Computed values

B1 aluminum nitride by HSE06 => calculated least direct gap 7.38 eV [experimental value: AlN (F-43m): smallest direct gap = 5.93 eV (film, spectroscopic ellipsometry)]